DFT results

1. CrTlIO6 (space group No. 5), parallel spins: DFT-PBEsol atomic volume 15.2 Å³/atom
2. zinc fluoride (ZnF2) (space group No. 225): HISS atomic volume 10.3 Å³/atom [measured: ZnF2 (P42/mnm): volume = 11.56 Å³/atom (293 K, diffraction)]
3. orthorhombic Ni2Si, uniaxial strain ∥ [010]: +1%: DFT (r2SCAN) atomic volume 10.7 Å³/atom [measured: unstrained Ni2Si (Pnma): volume = 10.87 Å³/atom (diffraction)]
4. intermetallic LuPt2Ni (space group No. 123): DFT-PBEsol atomic volume 15.4 Å³/atom
5. molybdenum oxide (MoO3) (space group No. 63), uniaxial strain ∥ [010]: +1%: BEEF-vdW (remark: doubtful: it relaxed to a cell whose proportions differ from the given one's by over 8%) atomic volume 14.2 Å³/atom [measured: unstrained MoO3 (Pnma): volume = 12.69 Å³/atom (diffraction)]
6. Sn4Hg4PNAs6 (space group No. 1): DFT-PBEsol atomic volume 25.9 Å³/atom
7. SnCaSb2O8 (space group No. 12): DFT-PBEsol (remark: doubtful: it relaxed to a cell whose proportions differ from the given one's by over 8%) atomic volume 12.6 Å³/atom
8. Ga3Al5PAs7 (space group R3m), at 3 GPa: PET-OMat-S (machine-learned potential) atomic volume 22.3 Å³/atom
9. intermetallic TiW2Mo4Al (space group No. 160), uniaxial strain ∥ [0001]: -2%: EAM (force field) atomic volume 16.1 Å³/atom
10. ordered Zr0.5Ti0.5PdCuAl (space group No. 115), uniaxial strain ∥ [001]: +0.75%: r2SCAN-L atomic volume 15.2 Å³/atom
11. yttrium iron cobalt germanide (Y2FeCoGe4) (space group No. 5): DFT (r2SCAN) atomic volume 17.7 Å³/atom
12. lutetium carbide (Lu2C) (space group No. 164): PET-OMat-S (machine-learned potential) atomic volume 21.0 Å³/atom